9R-barium ruthenate in R-3m, #166, under uniaxial strain of -0.75% in the [1-100] direction by DFT-r2SCAN → volume 13.7 Å³/atom; vs measured: unstrained BaRuO3 (R-3m): volume = 13.78 Å³/atom (diffraction)
MnB4 in Immm, spins up-up-down by DFT-PBEsol → density of states within about 0.4 eV of the Fermi level 0.181 states/eV per atom, spin polarisation near the Fermi level 1.43 %, largest spin moment on one atom 0.567 μB, energy relative to the parallel start -4.817 meV per Mn atom
Ga3Ge2 in R-3m, #166, lattice fixed to that of Ga3Sn2 by r²SCAN-L → density of states within about 0.2 eV of the Fermi level 0.508 states/eV per atom
TiSnS2Se2 in C2/m, #12, (100) biaxial strain, ε = -0.8% by r²SCAN+rVV10 → density of states within about 0.2 eV of the Fermi level 0.168 states/eV per atom, energy relative to the unstrained cell 1.128 meV/atom, mean in-plane stress, positive in tension -1.056 GPa
xenon in Fmmm, #69 by HSE06+D3 → density 2.774 g/cm³, mean distance to the nearest neighbour 4.510 Å, lattice constant a 4.722 Å, lattice constant b 7.881 Å, lattice constant c 16.89 Å, shortest distance from Xe to another atom 4.510 Å; vs measured: Xe (fcc, Fm-3m): density = 3.78 g/cm³ (4 K)
V2MoSe6 in P-6m2, #187, under uniaxial strain of +2% in the [11-20] direction by r²SCAN+rVV10 → lattice constant a 3.328 Å, lattice constant c 19.93 Å, density 5.763 g/cm³, mean distance to the nearest neighbour 2.499 Å, shortest distance from Se to its first shell of neighbours 2.485 Å, longest distance from Se to its first shell of neighbours 2.546 Å
HfPdCuIn in F-43m by DFT-PBEsol → elastic constant C44 80.04 GPa, Poisson's ratio (Hill average) 0.370, longitudinal speed of sound in a polycrystal 4.244 km/s, transverse speed of sound in a polycrystal 1.928 km/s, elastic Debye temperature 254.3 K
PtAg in Pmmn, #59 by EAM (force field) → volume 15.5 Å³/atom